Benchmark for MnCoGe (P63/mmc)

### Net moment
| source | value | notes |
|---|---|---|
| WC | 0.929 μB/atom | calculated |
| PBE | 0.924 μB/atom | calculated |
| PBEsol+SOC | 0.951 μB/atom | calculated |
| AM05 | 0.927 μB/atom | calculated |
| LDA | 0.88 μB/atom | calculated |
| SCAN | 1.346 μB/atom | calculated |
| SOGGA | 0.955 μB/atom | calculated |
| HSE06 | 1.493 μB/atom | calculated |
| HSEsol | 1.487 μB/atom | calculated |
| HISS | 1.502 μB/atom | calculated |
| optB86b-vdW | 0.951 μB/atom | calculated |
| r2SCAN | 1.449 μB/atom | calculated |
| PBEsol | 0.944 μB/atom | calculated |
| v2-sregTM | 1.056 μB/atom | calculated |
| experiment | 0.9267 μB | saturation moment per atom, hexagonal Ni2In-type, literature measurement |
| experiment | 0.92 μB | saturation moment per atom, Ni2In type |

### Lattice constant c
| source | value | notes |
|---|---|---|
| PBEsol | 5.022 Å | calculated |
| experiment | 5.284 Å | neutron diffraction |
| experiment | 5.316 Å | hexagonal Ni2In-type, X-ray diffraction |

### Lattice constant a
| source | value | notes |
|---|---|---|
| PBEsol | 4.022 Å | calculated |
| experiment | 4.087 Å | hexagonal Ni2In-type, X-ray diffraction |
| experiment | 4.067 Å | neutron diffraction |